crystal & space group & system & functional & remark & result & measured \\
\hline
CrIn$_{2}$ScS$_{6}$ & #146 & neutral antisite chromium on the scandium sublattice, 40 atoms per supercell & HSE & - & computed widest gap near the Fermi level 1.815 eV; computed gap between filled and empty levels 1.815 eV; net spin moment of the cell 15 μB; largest spin moment on one atom 3.043 μB & - \\
Bi$_{2}$Te$_{2}$S & #2 & neutral sulfur vacancy defect, 30 atoms per supercell & HSE & - & computed widest gap near the Fermi level 0.637 eV; computed gap between filled and empty levels 0.000 eV & undoped Bi2Te2S (R-3m): band gap 0.22 eV (polycrystal, from the Seebeck coefficient against temperature) \\
Na$_{2}$Te$_{3}$Mo$_{3}$O$_{16}$ & #5 & neutral lithium interstitial, 24 atoms per supercell & DD-RSH-CAM & doubtful & computed widest gap near the Fermi level 2.415 eV & undoped Na2Te3Mo3O16 (C2): band gap 2.95 eV \\
RhClI$_{2}$ & - & selenium dopant on an iodine site in a sheet, 1-in-16 replacement & HSE12s & - & computed widest gap near the Fermi level 1.692 eV; computed gap between filled and empty levels 1.692 eV; net spin moment of the cell 1 μB; largest spin moment on one atom 0.533 μB & - \\
HfLaNO$_{2}$ & #24 & - & GGA-PBEsol & - & computed widest gap near the Fermi level 2.390 eV; computed gap between filled and empty levels 2.390 eV & HfLaNO2 (Pnma): band gap 3.35 eV \\
Cd$_{3}$MgSeTe$_{3}$ & #38 & - & HSE & - & computed widest gap near the Fermi level 1.550 eV; computed gap between filled and empty levels 1.550 eV & - \\
Li2AgMnCl6 & P1 & - & HSE & - & computed widest gap near the Fermi level 2.159 eV; computed gap between filled and empty levels 0.738 eV; largest spin moment on one atom 3.999 μB & - \\
SrTl2SnCl6 & R3 & Pb substituting for Tl (site 2 of 2), 1 in 8 & HSE & - & computed widest gap near the Fermi level 2.029 eV; computed gap between filled and empty levels 1.338 eV; net spin moment of the cell 1 μB; largest spin moment on one atom 0.274 μB & - \\